Calculations on Cr10MnCu in C2/m with AM05 yield a magnetic moment of 0.00 μ_B/atom.

With r2SCAN meta-GGA, we obtain for CuVZr in Imma, no. 74 (fixed ZrVIr cell) (remark: doubtful: the cells may be in different spin or electronic states, so their differences needn't come from the stated change) a magnetic moment of 0.46 μ_B/atom.

Calculations on RuCdF$_{6}$ in R$\bar{3}$, no. 148 with HSE06 hybrid DFT yield a magnetic moment of 0.25 μ_B/atom.

Calculations on Ca2VI6 in P-31m with rVV10 yield a magnetic moment of 0.33 μ_B/atom.

Calculations on NiPd$_{4}$ in C2/m, no. 12 with DFT-LDA (remark: doubtful) yield a magnetic moment of 0.39 μ_B/atom.

With rVV10, we obtain for NbV$_{3}$C$_{2}$N$_{2}$ in Pmm2, no. 25 a magnetic moment of 0.05 μ_B/atom.

Calculations on PdFe$_{4}$Hf in F$\bar{4}$3m, no. 216 (under +6.75% shear between [110] and [001]) with DFT-LDA yield a magnetic moment of 1.31 μ_B/atom.

With r²SCAN+D3(BJ), we obtain for V$_{2}$Mg$_{2}$IBr$_{7}$ in Cm, no. 8 (remark: not the ground state) a magnetic moment of 0.50 μ_B/atom.

With B3LYP, we obtain for CoCaS$_{2}$O$_{8}$ in C2/m, no. 12 a magnetic moment of 0.25 μ_B/atom.

Calculations on Pt$_{2}$PdMnO$_{6}$ in Cmmm, no. 65 with DFT (PBEsol) (remark: not the ground state) yield a magnetic moment of 0.48 μ_B/atom.

With rSCAN, we obtain for CuMn$_{2}$Ge in P4/mmm, no. 123 a magnetic moment of 1.56 μ_B/atom.

With r2SCAN meta-GGA, we obtain for Cr$_{2}$SrC$_{2}$ in I4/mmm, no. 139 (under biaxial strain of -0.5% in the (001) plane) a magnetic moment of 0.78 μ_B/atom.

Calculations on TiVS4 in P2/m with HSE06+D3(BJ) yield a magnetic moment of 0.17 μ_B/atom.

With PBEsol+SOC, we obtain for Fe$_{2}$Pt$_{5}$Ni in I4/mmm, no. 139 a magnetic moment of 1.10 μ_B/atom.

With TASK, we obtain for Ni$_{2}$SiO$_{4}$ spinel (under biaxial strain of +3% in the (111) plane) a magnetic moment of 0.57 μ_B/atom.

Calculations on RhMn$_{3}$ in Pm$\bar{3}$m, no. 221 (under biaxial strain of +0.75% in the (001) plane) with DFT (PBEsol) (remark: doubtful) yield a magnetic moment of 0.31 μ_B/atom.

With HSE06 hybrid DFT, we obtain for V$_{2}$W$_{2}$SSe$_{7}$ in P3m1, no. 156 a magnetic moment of 0.17 μ_B/atom.

With DFT-LDA, we obtain for CoPd2Al3 in P4/mmm a magnetic moment of 0.05 μ_B/atom.

Calculations on Ni$_{2}$CuMo in I4/mmm, no. 139 (fixed MoPtNi$_{2}$ cell) with HSE06 hybrid DFT yield a magnetic moment of 0.35 μ_B/atom.

With PBEsol+SOC, we obtain for CoAl4As4Se in R3m a magnetic moment of 0.28 μ_B/atom.

With v2-sregTM, we obtain for Mn$_{3}$Mg$_{3}$Se$_{4}$Te$_{2}$ in P3m1, no. 156 (under biaxial strain of +2% in the (0001) plane) (remark: not the ground state) a magnetic moment of 1.25 μ_B/atom.

Calculations on Mo$_{2}$VS$_{5}$Se in P3m1, no. 156 with vdW-DF2 yield a magnetic moment of 0.10 μ_B/atom.

With r2SCAN meta-GGA, we obtain for cubic MnZrF6 in Fm-3m a magnetic moment of 0.62 μ_B/atom.

Calculations on Zr2CrMnFe2 in C2/m with r²SCAN+rVV10 (remark: doubtful) yield a magnetic moment of 0.67 μ_B/atom.

Calculations on IrMnMoSi in Imm2, no. 44 with r2SCAN meta-GGA (remark: doubtful) yield a magnetic moment of 0.52 μ_B/atom.

Calculations on Ni$_{2}$PdCoN in P4/mmm, no. 123 with r2SCAN meta-GGA (remark: not the ground state) yield a magnetic moment of 0.12 μ_B/atom.

Calculations on CuSiSO$_{2}$ in Pmc2$_{1}$, no. 26 (P = 2 GPa) with HSE06+D3(BJ) (remark: doubtful) yield a magnetic moment of 0.20 μ_B/atom.

With LDA (VWN), we obtain for cubic Er<sub>3</sub>InO in Pm-3m, cubic a magnetic moment of 1.42 μ_B/atom.

With DFT-LDA, we obtain for NbCo2Ga in I4/mmm a magnetic moment of 0.46 μ_B/atom. Measurements on NbCo2Ga (Fm-3m) find a saturation moment per atom of 0.3475 μB.

Calculations on Au$_{3}$Co in P4/mmm, no. 123 with DFT (PBEsol) (remark: not the ground state) yield a magnetic moment of 0.45 μ_B/atom.

With rSCAN, we obtain for VMgO$_{3}$ in Cmcm, no. 63 (uniaxial strain ε = -2% along [001]) a magnetic moment of 0.20 μ_B/atom.

Calculations on Cu3Au-type Ni$_{3}$Mn (uniaxial strain ε = -1% along [110]) with LDA (VWN) yield a magnetic moment of 1.09 μ_B/atom. When unstrained Ni3Mn (Cu3Au type, Pm-3m) is measured, the saturation moment per atom is 1.1 μB (0 K, ordered).